Simulation summary

Within r2SCAN, Mg2Ge2Sb3P (C2) is found to have a r2SCAN-BTE κl ∥ a at room temperature of 8.26 W/mK, a b-axis κl at room temperature obtained by solving the BTE with the r²SCAN functional of 8.30 W/mK, a lattice thermal conductivity along [001] at room temperature obtained by solving the BTE with r2SCAN force constants of 7.42 W/mK, a Λ50 at room temperature (phonon BTE, r2SCAN) of 165.3 nm, a lattice contribution to the thermal conductivity at room temperature (directional average, single isotope per element, r2SCAN + BTE) of 8.15 W/mK and a relative weight of four-phonon processes in the scattering of heat-conducting phonons at room temperature (r2SCAN Boltzmann transport) of 11.0 %.
Within r2SCAN, Y3AlO6 (Cmc21) is found to have a r2SCAN-BTE κl ∥ a at room temperature of 5.30 W/mK, a b-axis κl at room temperature obtained by solving the BTE with the r²SCAN functional of 4.02 W/mK, a lattice thermal conductivity along [001] at room temperature obtained by solving the BTE with r2SCAN force constants of 6.57 W/mK, a Λ50 at room temperature (phonon BTE, r2SCAN) of 40.9 nm, a lattice contribution to the thermal conductivity at room temperature (directional average, single isotope per element, r2SCAN + BTE) of 5.30 W/mK and a relative weight of four-phonon processes in the scattering of heat-conducting phonons at room temperature (r2SCAN Boltzmann transport) of 5.4 %.
Within r2SCAN, In2GeS (I-42d) is found to have a r2SCAN-BTE κl ∥ a at room temperature of 8.14 W/mK, a b-axis κl at room temperature obtained by solving the BTE with the r²SCAN functional of 8.14 W/mK, a lattice thermal conductivity along [001] at room temperature obtained by solving the BTE with r2SCAN force constants of 7.80 W/mK, a Λ50 at room temperature (phonon BTE, r2SCAN) of 117.3 nm, a lattice contribution to the thermal conductivity at room temperature (directional average, single isotope per element, r2SCAN + BTE) of 8.13 W/mK and a relative weight of four-phonon processes in the scattering of heat-conducting phonons at room temperature (r2SCAN Boltzmann transport) of 19.9 %.
Within r2SCAN, ZnBeTe2 (P-4m2) is found to have a r2SCAN-BTE κl ∥ a at room temperature of 21.32 W/mK, a b-axis κl at room temperature obtained by solving the BTE with the r²SCAN functional of 21.32 W/mK, a lattice thermal conductivity along [001] at room temperature obtained by solving the BTE with r2SCAN force constants of 17.69 W/mK, a Λ50 at room temperature (phonon BTE, r2SCAN) of 110.4 nm, a lattice contribution to the thermal conductivity at room temperature (directional average, single isotope per element, r2SCAN + BTE) of 22.05 W/mK and a relative weight of four-phonon processes in the scattering of heat-conducting phonons at room temperature (r2SCAN Boltzmann transport) of 10.9 %.
BaW2O6 (C2/m) was studied in r2SCAN, where its r2SCAN-BTE κl ∥ a at room temperature equals 6.61 W/mK, its b-axis κl at room temperature obtained by solving the BTE with the r²SCAN functional equals 5.91 W/mK, its lattice thermal conductivity along [001] at room temperature obtained by solving the BTE with r2SCAN force constants equals 2.82 W/mK, its Λ50 at room temperature (phonon BTE, r2SCAN) equals 19.2 nm, its lattice contribution to the thermal conductivity at room temperature (directional average, single isotope per element, r2SCAN + BTE) equals 5.13 W/mK and its relative weight of four-phonon processes in the scattering of heat-conducting phonons at room temperature (r2SCAN Boltzmann transport) equals 7.3 %.
Ba2In2O5 (Ima2) was studied in r2SCAN, where its r2SCAN-BTE κl ∥ a at room temperature equals 2.74 W/mK, its b-axis κl at room temperature obtained by solving the BTE with the r²SCAN functional equals 2.64 W/mK, its lattice thermal conductivity along [001] at room temperature obtained by solving the BTE with r2SCAN force constants equals 2.96 W/mK, its Λ50 at room temperature (phonon BTE, r2SCAN) equals 45.0 nm, its lattice contribution to the thermal conductivity at room temperature (directional average, single isotope per element, r2SCAN + BTE) equals 2.78 W/mK and its relative weight of four-phonon processes in the scattering of heat-conducting phonons at room temperature (r2SCAN Boltzmann transport) equals 7.6 %.
Within r2SCAN, NdBiO3 (R3c) is found to have a r2SCAN-BTE κl ∥ a at room temperature of 3.32 W/mK, a b-axis κl at room temperature obtained by solving the BTE with the r²SCAN functional of 3.32 W/mK, a lattice thermal conductivity along [001] at room temperature obtained by solving the BTE with r2SCAN force constants of 2.67 W/mK, a Λ50 at room temperature (phonon BTE, r2SCAN) of 23.6 nm, a lattice contribution to the thermal conductivity at room temperature (directional average, single isotope per element, r2SCAN + BTE) of 3.11 W/mK and a 4-phonon to total scattering rate ratio τ_4ph⁻¹/τ_tot⁻¹ for heat-carrying modes at room temperature (r2SCAN) of 9.5 %.
Within r2SCAN, SrRuO4 (I41/a) (remark: without scattering by spins) is found to have a r2SCAN-BTE κl ∥ a at room temperature of 1.89 W/mK, a b-axis κl at room temperature obtained by solving the BTE with the r²SCAN functional of 1.89 W/mK, a lattice thermal conductivity along [001] at room temperature obtained by solving the BTE with r2SCAN force constants of 1.64 W/mK, a lattice contribution to the thermal conductivity at room temperature (directional average, single isotope per element, r2SCAN + BTE) of 1.81 W/mK and a LTC in the direction of easiest heat flow at room temperature from the phonon Boltzmann equation at the r2SCAN level of 1.89 W/mK.
BaCu2SnSe4 (Ama2) was studied in r2SCAN+rVV10, where its r2SCAN-BTE κl ∥ a at room temperature equals 1.34 W/mK, its b-axis κl at room temperature obtained by solving the BTE with the r²SCAN functional equals 1.08 W/mK, its lattice thermal conductivity along [001] at room temperature obtained by solving the BTE with r2SCAN force constants equals 1.55 W/mK, its Λ50 at room temperature (phonon BTE, r2SCAN) equals 41.2 nm, its lattice contribution to the thermal conductivity at room temperature (directional average, single isotope per element, r2SCAN + BTE) equals 1.33 W/mK and its relative weight of four-phonon processes in the scattering of heat-conducting phonons at room temperature (r2SCAN Boltzmann transport) equals 7.6 %.
Mg2CdO3 (P-3m1) was studied in r2SCAN, where its r2SCAN-BTE κl ∥ a at room temperature equals 11.67 W/mK, its b-axis κl at room temperature obtained by solving the BTE with the r²SCAN functional equals 11.67 W/mK, its lattice thermal conductivity along [001] at room temperature obtained by solving the BTE with r2SCAN force constants equals 8.01 W/mK, its Λ50 at room temperature (phonon BTE, r2SCAN) equals 14.9 nm, its lattice contribution to the thermal conductivity at room temperature (directional average, single isotope per element, r2SCAN + BTE) equals 10.80 W/mK and its relative weight of four-phonon processes in the scattering of heat-conducting phonons at room temperature (r2SCAN Boltzmann transport) equals 7.1 %.
Within r2SCAN+rVV10, zinc-blende InP (F-43m) is found to have a r2SCAN-BTE κl ∥ a at room temperature of 70.79 W/mK, a b-axis κl at room temperature obtained by solving the BTE with the r²SCAN functional of 70.79 W/mK, a lattice thermal conductivity along [001] at room temperature obtained by solving the BTE with r2SCAN force constants of 70.79 W/mK, a Λ50 at room temperature (phonon BTE, r2SCAN) of 735.2 nm, a lattice contribution to the thermal conductivity at room temperature (directional average, single isotope per element, r2SCAN + BTE) of 71.50 W/mK and a relative weight of four-phonon processes in the scattering of heat-conducting phonons at room temperature (r2SCAN Boltzmann transport) of 33.7 %. Measurements on InP (F-43m) find a thermal conductivity of 68 W/(m K) (300 K, handbook value).
Within r2SCAN, AlSb is found to have a r2SCAN-BTE κl ∥ a at room temperature of 61.35 W/mK, a b-axis κl at room temperature obtained by solving the BTE with the r²SCAN functional of 61.35 W/mK, a lattice thermal conductivity along [001] at room temperature obtained by solving the BTE with r2SCAN force constants of 61.35 W/mK, a Λ50 at room temperature (phonon BTE, r2SCAN) of 342.5 nm, a lattice contribution to the thermal conductivity at room temperature (directional average, single isotope per element, r2SCAN + BTE) of 64.85 W/mK and a relative weight of four-phonon processes in the scattering of heat-conducting phonons at room temperature (r2SCAN Boltzmann transport) of 23.6 %. As measured, it has a thermal conductivity of 0.57 W/(cm K) (cubic, 300 K) and a thermal conductivity of 0.56 W/(cm K), or 56 W/(m K) (zincblende, 300 K).